{"formula": "Sr2PtCoSi2", "sg": "P-4m2", "xc": "hybrid DFT (HSE06)", "computed energy band gap [eV]": 0.00}
{"formula": "chalcopyrite AgAlSe2", "sg": "No. 122", "xc": "HISS+SOC", "computed energy band gap [eV]": 2.73, "expt.": "band gap = 2.55 eV"}
{"formula": "Cd2As2O7", "sg": "C2/c", "xc": "HISS+SOC", "computed energy band gap [eV]": 4.93}
{"formula": "orthorhombic Ta4AgPd5", "sg": "No. 65", "xc": "DFT (LDA)", "computed energy band gap [eV]": 0.00}
{"formula": "rhombohedral InGa4P4Sb", "sg": "No. 160", "xc": "hybrid DFT (HSE06)", "computed energy band gap [eV]": 0.60}
{"formula": "1T-TaSe2", "sg": "P-3m1", "case": "-0.8% uniaxial strain along [11-20]", "xc": "HSE06+D3(BJ)", "computed energy band gap [eV]": 0.00, "expt.": "unstrained TaSe2 (P63/mmc): band gap = 0 eV (a metal, no gap)"}
{"formula": "rhombohedral TlSbF6", "sg": "No. 166", "case": "shear strain of +1.5% between the [1-100] and [11-20] directions", "xc": "DFT (r2SCAN)", "computed energy band gap [eV]": 5.11}
{"formula": "triclinic YSbSe4", "sg": "No. 2", "case": "under 0.5 GPa pressure", "xc": "rVV10", "computed energy band gap [eV]": 0.43}
{"formula": "cubic TaSi", "sg": "No. 198", "xc": "rMS-RPBEl", "computed energy band gap [eV]": 0.00}
{"formula": "rhombohedral Mg2SeTe", "sg": "No. 166", "case": "uniaxial strain ε = +1% along [1-100]", "xc": "DD-RSH-CAM", "computed energy band gap [eV]": 1.17}
{"formula": "BeZnTe2", "sg": "P-4m2", "xc": "DFT (LDA)", "computed energy band gap [eV]": 1.65}
{"formula": "monoclinic Li5GaO4", "sg": "No. 10", "xc": "evGW0@r2SCAN", "computed energy band gap [eV]": 6.91}
{"formula": "tetragonal Cu2InBS4", "sg": "No. 82", "xc": "hybrid DFT (HSE06)", "computed energy band gap [eV]": 2.48}
{"formula": "cubic Pd2AlSn3", "sg": "No. 224", "xc": "DFT (r2SCAN)", "computed energy band gap [eV]": 0.00}
{"formula": "NaCd2AlSe3S", "sg": "Cm", "xc": "DFT-PBEsol", "computed energy band gap [eV]": 1.42}
{"formula": "monoclinic Li2PtO3", "sg": "No. 12", "case": "under 15 GPa pressure", "xc": "r2SCAN+D3(BJ)", "computed energy band gap [eV]": 2.62, "expt.": "Li2PtO3 (C2/m) at ambient pressure: band gap = 2.3 eV (UV-visible reflectance)"}
{"formula": "hexagonal Ti3Ga", "sg": "No. 194", "case": "in the unit cell of Ti3Sn", "xc": "hybrid DFT (HSE06)", "computed energy band gap [eV]": 0.00}
{"formula": "cubic TiRh2Zn", "sg": "No. 225", "xc": "DFT-PBEsol", "computed energy band gap [eV]": 0.00}
{"formula": "rhombohedral BaNiF6", "sg": "No. 148", "xc": "evGW0@r2SCAN", "computed energy band gap [eV]": 6.09}
{"formula": "Cs2AuBr", "sg": "R3m", "case": "on the lattice of Cs2AuI", "xc": "SCAN+rVV10", "computed energy band gap [eV]": 3.36}
{"formula": "tetragonal HgGa2Se4", "sg": "No. 111", "xc": "B1WC", "computed energy band gap [eV]": 1.67, "expt.": "HgGa2Se4 (I-4): band gap = 2.08 eV (experimental column of Table 2)"}
{"formula": "Sc2Se2O6ClF", "sg": "Pm", "xc": "DD-r2SCANH", "computed energy band gap [eV]": 7.14}
{"formula": "orthorhombic CaPd2SiAs", "sg": "No. 42", "xc": "DFT (r2SCAN)", "computed energy band gap [eV]": 0.00}
{"formula": "monoclinic Mg6Zn3Cd", "sg": "No. 8", "xc": "rev-vdW-DF2", "computed energy band gap [eV]": 0.00}
{"formula": "CaNiPd", "sg": "Imma", "xc": "HSEsol", "computed energy band gap [eV]": 0.00}
{"formula": "B2NAs", "sg": "Pmn21", "xc": "HSEsol", "computed energy band gap [eV]": 0.41}
{"formula": "InGaZnO4", "sg": "R3m", "case": "at 8 GPa", "xc": "DSH", "computed energy band gap [eV]": 4.40, "expt.": "InGaZnO4 (R-3m) at ambient pressure: band gap = 3.5 eV (single crystal)"}
{"formula": "rhombohedral Sc2CuZn3", "sg": "No. 166", "xc": "DFT-PBEsol", "computed energy band gap [eV]": 0.00}
{"formula": "cubic Tl2PtCl6", "sg": "No. 225", "xc": "hybrid DFT (HSE06)", "computed energy band gap [eV]": 2.75}
{"formula": "trigonal SrSbAs", "sg": "No. 156", "case": "in the unit cell of BaSbAs", "xc": "hybrid DFT (HSE06)", "computed energy band gap [eV]": 0.00}
{"formula": "cubic Ag2NaIrH6", "sg": "No. 225", "xc": "hybrid DFT (HSE06)", "computed energy band gap [eV]": 3.96}
{"formula": "tetragonal Ba2SeTe", "sg": "No. 123", "xc": "MS0", "computed energy band gap [eV]": 2.24}